{"compound": "Cu(110) surface", "space_group": "Fm-3m", "system": "thickness t = 10.1 Å", "method": "PW91", "surface energy per unit area [J m-2]": 1.93, "experimental value": "Cu (Fm-3m): mean surface energy 1.65 J/m² (solid-vapor)"}
{"compound": "In6Se3Te2S", "space_group": "Cm", "system": "sheet, 1 layer", "method": "PBE+D3(BJ)", "ΔHf [eV/atom]": -0.35}
{"compound": "Ni2In3", "space_group": "P-3m1", "method": "DFT (PBEsol)", "lattice parameter along the a axis [Å]": 4.351, "lattice constant c [Å]": 5.287, "mass per unit volume [g/cm^3]": 8.847, "⟨dNN⟩ [Å]": 2.618, "min. internuclear distance [Å]": 2.617, "experimental value": "a = 4.39, c = 5.3 Å (δ', D5_13)"}
{"compound": "LiBaF3", "space_group": "Pm-3m", "system": "Zn substituting for Li, 1 in 8", "method": "PBE+D4", "calculated largest Eg near the Fermi energy [eV]": 5.632, "calculated occupied-unoccupied gap [eV]": 0.000, "experimental value": "undoped LiBaF3 (Pm-3m): band gap 9.8 eV"}
{"compound": "MgCdZn3S5", "space_group": "R3m", "system": "(11-20) surface, 5.8 Å film", "method": "WC", "remark": "doubtful: it includes the strain energy of another functional's geometry", "surface energy per unit area [J m-2]": 0.57}
{"compound": "ScTaO4", "space_group": "P21", "method": "MACE-MPA-0 (machine-learned potential)", "ΔHf [eV/atom]": -3.32}
{"compound": "BAlAsSb", "space_group": "R3m", "system": "(11-20) surface, 7.8 Å film", "method": "MACE-MPA-0 (machine-learned potential)", "surface energy per unit area [J m-2]": 0.55}
{"compound": "Sn2SiGeO8", "space_group": "Pm", "method": "PBE0@PBE", "calculated energy band gap [eV]": 3.68}
{"compound": "In5AlN6", "space_group": "P3m1", "system": "neutral missing In atom (v_In) (site 1 of 5), 36-atom cell, μi = μi(pure element)", "method": "PW91", "remark": "doubtful: it includes the strain energy of another functional's geometry", "formation energy [eV]": 5.92}
{"compound": "GeBi2Te4", "system": "neutral Ge vacancy in a sheet, under +1% of biaxial strain in its plane, 28-atom cell, from the pure elements", "method": "DFT (PBEsol)", "remark": "doubtful", "formation energy [eV]": 1.42}
{"compound": "NaAgF2", "space_group": "P4/mmm", "method": "DFT (PBEsol)", "cell volume per atom [A^3/atom]": 14.0}
{"compound": "GeSiP2(010) surface", "space_group": "Cm", "system": "thickness t = 3.5 Å", "method": "DFT-LDA", "remark": "doubtful: it includes the strain energy of another functional's geometry", "surface energy per unit area [J m-2]": 0.81}
{"compound": "zinc-blende CdSe(110) surface", "system": "thickness t = 12.9 Å", "method": "PBE+D3(BJ)", "conduction band minimum below the vacuum level [eV]": 4.46, "experimental value": "CdSe (P63mc): electron affinity 4.95 eV (approximate value)"}
{"compound": "Fe6Co5Ni", "space_group": "Cmmm", "method": "r2SCAN meta-GGA", "magnetic moment [μ_B/atom]": 2.34}
{"compound": "wurtzite InP(10-10) surface", "system": "thickness t = 3.6 Å", "method": "PBE+D3(BJ)", "remark": "doubtful: it includes the strain energy of another functional's geometry", "surface energy per unit area [J m-2]": 0.63, "experimental value": "InP (F-43m): surface energy 0.86 J/m² (single crystal, (110) face, indentation bend fracture)"}
{"compound": "fcc Au", "method": "PET-OMat-S (machine-learned potential)", "cell volume per atom [A^3/atom]": 17.9, "experimental value": "volume 16.88 Å³/atom (293 K, diffraction)"}
{"compound": "Ge3Si11C2", "space_group": "Cm", "method": "DFT (PBEsol)", "cell volume per atom [A^3/atom]": 17.7}
{"compound": "CoCu", "system": "(11-20) thin film, ≈7 Å thick, Co → Ru substitution at the outermost Co sites", "method": "DFT (PBE)", "E_vac − EF [eV]": 4.48}
{"compound": "Ti2CN", "space_group": "P4/mmm", "system": "neutral N antisite on the C site (N_C), 32-atom cell, μi = μi(pure element)", "method": "PET-OMat-S (machine-learned potential)", "formation energy [eV]": -1.73}
{"compound": "delafossite CuYO2(11-20) surface", "space_group": "R-3m", "system": "thickness t = 3.5 Å", "method": "DFT (PBEsol)", "conduction band minimum below the vacuum level [eV]": 2.34}
{"compound": "GaTaC2", "space_group": "R3m", "system": "neutral Ga antisite on the Ta site (Ga_Ta), 28-atom cell, μi = μi(pure element)", "method": "DFT (PBE)", "formation energy [eV]": 3.31}
{"compound": "Pb4SnS2Te3(11-20) surface", "space_group": "R-3m", "system": "thickness t = 8.8 Å", "method": "DFT (PBEsol)", "surface energy per unit area [J m-2]": 0.29}
{"compound": "Cs5AgSeS2", "space_group": "Cm", "method": "HSE06+D3(BJ)", "calculated energy band gap [eV]": 1.65}
{"compound": "rock-salt CsCl(001) surface", "space_group": "Fm-3m", "system": "thickness t = 13.8 Å", "method": "DFT (PBE)", "remark": "doubtful: it includes the strain energy of another functional's geometry", "surface energy per unit area [J m-2]": 0.08}